Computed values

PBEsol run on Pu₂SOF₂ in P4̄m2, no. 115 (remark: doubtful) finished: near-Fermi-level density of states (DOS, window half-width ≈ 0.4 eV) = 1.611 states/eV per atom, DOS spin polarization near E_F = 100 %
SG4 run on Ca₂AgN in Cmcm, no. 63, (001) facet, d_slab = 4.9 Å (remark: doubtful: it includes the strain energy of another functional's geometry) finished: γ_surf = 0.67 J m⁻²
PBEsol+DMFT run on Hf₂Fe₃Al in P6₃/mmc, no. 194, Sc-on-Hf substitution (Sc(Hf)), 1 of 12 replaced finished: highest long-lived on-site d-electron moment in the paramagnetic (PM) phase = 0.913 Bohr magnetons, largest instantaneous d-electron local moment = 1.955 Bohr magnetons
TASK run on Mg₃Cd₄S₄Se₃ in P1, no. 1, neutral missing Se atom (v(Se)) (next to 3 Cd and 1 Mg), 28-atom host supercell finished: calculated largest eigenvalue gap in the neighborhood of the Fermi level = 2.250 eV, calculated energy separation between the highest filled and lowest empty states = 2.250 eV
PBEsol run on Fe₂Al₃Si in Fd3̄m, no. 227, Au-on-Fe substitution (Au(Fe)), 1 of 8 replaced finished: energy of substitution = 1.29 eV
rVV10 run on ordered W₀.₄Mo₀.₆S₁.₈Se₀.₂ in Cm, no. 8 (remark: doubtful) finished: electron effective mass = 0.71 m_e
mTASK run on LaBS₃ in C2/m, no. 12, Si-on-B substitution (Si(B)), 1 of 8 replaced finished: calculated largest eigenvalue gap in the neighborhood of the Fermi level = 3.113 eV, calculated energy separation between the highest filled and lowest empty states = 0.000 eV [experiment: undoped LaBS3 (Pna21): band gap 3.18 eV]
PET-OMat-S (machine-learned potential) run on PdZnIn₄ in P4/mmm, no. 123 finished: G_Hill = 19.17 GPa, Hill-averaged Young's modulus = 50.54 GPa, C11 = 73.42 GPa, C12 = 35.75 GPa, C13 = 33.80 GPa, C33 = 64.51 GPa
PBEsol+DMFT run on V₂FeIr₉ in P4/mmm, no. 123 (remark: not the ground state) finished: highest long-lived on-site d-electron moment in the paramagnetic (PM) phase = 1.953 Bohr magnetons, largest instantaneous d-electron local moment = 2.448 Bohr magnetons
PBEsol+DMFT run on Fe₃Sn in P6₃/mmc, no. 194 finished: highest long-lived on-site d-electron moment in the paramagnetic (PM) phase = 1.656 Bohr magnetons, largest instantaneous d-electron local moment = 2.253 Bohr magnetons
HSE06 run on orthorhombic CuGeO₃, Mn-on-Cu substitution (Mn(Cu)), 1 of 6 replaced (remark: not the ground state) finished: calculated largest eigenvalue gap in the neighborhood of the Fermi level = 2.579 eV, calculated energy separation between the highest filled and lowest empty states = 0.099 eV, total magnetization of the cell = 10 Bohr magnetons, maximum spin magnetic moment on a single atom = 4.051 Bohr magnetons [experiment: undoped CuGeO3 (Pmma): optical gap 3.5 eV (roughly, at an unstated temperature, from the absorption edge)]
r2SCAN+SOC run on Zr₃Ta₂AlC₂ in P3m1, no. 156, (112̄0) facet, d_slab = 6.3 Å finished: near-Fermi-level density of states (DOS, window half-width ≈ 0.2 eV) = 0.668 states/eV per atom
HSE06 run on MgMn₂SnO₆ in R3, no. 146, F-on-O substitution (F(O)) (site 1 of 2), 1 of 24 replaced finished: unit-cell parameter a = 5.180 Å, cell parameter along the c axis = 14.13 Å, average nearest-neighbor distance at the 4-coordinate dopant site = 2.200 Å, volume change per atom = 1.333 %
HSE06 run on SrPdAgSi2 in I-4m2, La substituting for Sr, 1 in 5 finished: energy of substitution = -1.29 eV
MEAM (force field) run on MoPd₃ in R3̄m, no. 166, (112̄0) facet, d_slab = 6.9 Å finished: γ_surf = 1.97 J m⁻²
LDA run on Al4NPAs2 in Pmm2, neutral Al interstitial, 32-atom cell, from the pure elements (remark: doubtful: it includes the strain energy of another functional's geometry) finished: defect formation enthalpy ΔH_f = 1.35 eV